Simulation summary

optB86b-vdW run on TaMo3 in P4/mmm finished: volume = 16.1 Å³ per atom
r2SCAN+D3(BJ) run on SiGeS4 in P2_1 finished: volume = 23.6 Å³ per atom
r²SCAN run on Er2BiSe in R-3m (remark: doubtful: the cells may be in different spin or electronic states, so their differences needn't come from the stated change) finished: volume = 28.1 Å³ per atom
GGA-PBEsol run on isoferroplatinum (FePt3) (remark: not the ground state) finished: volume = 14.3 Å³ per atom [experiment: volume 14.42 Å³/atom (diffraction)]